Simulation summary

## K2NaSbSeS3 (space group Cmc21)
r²SCAN+rVV10 results
volume per atom: 26.9 A^3/atom

## CaPb4Te5 (space group I4/mmm)
r²SCAN+rVV10 results
volume per atom: 33.9 A^3/atom

## PdSn2S6 (space group P-31m)
HSE06+D3 results
volume per atom: 20.6 A^3/atom

## 3R-WSe2
r²SCAN+rVV10 results
volume per atom: 20.7 A^3/atom
measured: WSe2 (P63/mmc): volume = 20.26 Å³/atom (diffraction)